Crystal; Symmetry; Case; Functional; Remark; Result; measured
Al3P2As; Imm2; -2.25% uniaxial strain along [001]; PBEsol; -; "maximum first-shell P–neighbour separation r_max 2.374 angstrom; average lateral strain 0.784 %"; -
MnBiSbTe4; -; 2D form, +3.6% biaxial strain in its plane; PBE; -; magnetization M 0.71 Bohr magnetons per atom; -
monoclinic TlBiOSe; C2/m; -; MACE-MPA-0 (machine-learned potential); without LO-TO splitting; highest phonon wavenumber at q = 0 (without LO–TO splitting) 354 cm⁻¹; -
monoclinic Y3Al5N8; Cm; -; PBEsol; -; mean distance between the yttrium site and the 4 closest atoms 2.201 angstrom; -
tetragonal copper(I) sulfide; P43212; -1% uniaxial strain along [110]; PBEsol; -; "E(ε) − E(0) 0.352 meV per atom; uniaxial tensile stress (negative in compression) -0.789 GPa"; -
trigonal LaAlSc2O6; P-3m1; -; PBEsol; -; atomic volume 12.9 Å^3/atom; -
cubic tantalum; Im-3m; -; optB86b-vdW; -; atomic volume 17.9 Å^3/atom; volume = 18.01 Å³/atom (diffraction)
orthorhombic MgNiZn; Imma; -; SevenNet-l3i5 (machine-learned potential); -; "polycrystalline shear modulus in the Voigt-Reuss-Hill approximation 42.36 GPa; Hill Young's modulus EH 111.8 GPa"; -
CaBi2SnO6; R-3; -0.75% biaxial strain in the (0001) plane; HSE06; -; computed band gap 3.90 eV; -
monoclinic SnGe3Se2Te2; Pm; -2% biaxial strain in the (001) plane; rev-vdW-DF2; -; "cell parameter a 4.199 angstrom; unit-cell parameter b 4.066 angstrom; c-axis length 12.13 angstrom; theoretical density 6.056 g cm⁻³; average nearest-neighbor distance 2.695 angstrom; shortest Se nearest-neighbour distance 2.571 angstrom"; -
tetragonal WGeSi; I4mm; -; PET-OMat-S (machine-learned potential); -; bulk elastic modulus 188 GPa; -
hexagonal lithium antimonide; P63/mmc; -; PET-OMAD-S (machine-learned potential); -; formation energy from the elements -0.65 eV atom⁻¹; -